First-principles data

With PBEsol, we obtain for ClCu2I3Zn [Cm] a volume per atom of 27.8 Å3/atom.

Calculations on Ni2TiAl [Fm-3m] with HSE06 yield a volume per atom of 12.5 Å3/atom.

Calculations on C4Si3Ta [R3m] with PBEsol yield a volume per atom of 11.3 Å3/atom.

With HSE06, we obtain for ordered Ni4Sn0.5Ge0.5 [C2/m] a volume per atom of 12.7 Å3/atom.

Calculations on Al3Ge3Nb2Ni4 [I4/mmm] with PBEsol yield a volume per atom of 13.3 Å3/atom.

With rVV10, we obtain for HgBr2 [P3m1] a volume per atom of 30.2 Å3/atom. In the lab, HgBr2 (Cmc21) shows a volume of 32.73 Å³/atom (diffraction).

With PBEsol, we obtain for C3NSc5 [P63mc] a volume per atom of 15.2 Å3/atom.

With r2SCAN, we obtain for AlIn3N7Sc3 [R3m] a volume per atom of 11.5 Å3/atom.

Calculations on SiGe [C2/m] with LDA yield a volume per atom of 20.6 Å3/atom.

With LDA, we obtain for HgCd6SeTe6 [R3m] a volume per atom of 32.7 Å3/atom.

With revTPSS, we obtain for AuCdSn [F-43m] a volume per atom of 23.0 Å3/atom.

With r2SCAN, we obtain for CuIn2Pd [P4/mmm] a volume per atom of 17.1 Å3/atom.

With r2SCAN, we obtain for GeSiCSn [Cc] (at 5 GPa) a volume per atom of 17.1 Å3/atom.

With PBEsol, we obtain for Al2AuNiTi2 [P-6m2] a volume per atom of 14.8 Å3/atom.

With r2SCAN, we obtain for Au4Li [I4/mmm] a volume per atom of 16.6 Å3/atom.

Calculations on AsBiLi2O6 [C2] with sX-LDA yield a volume per atom of 10.4 Å3/atom.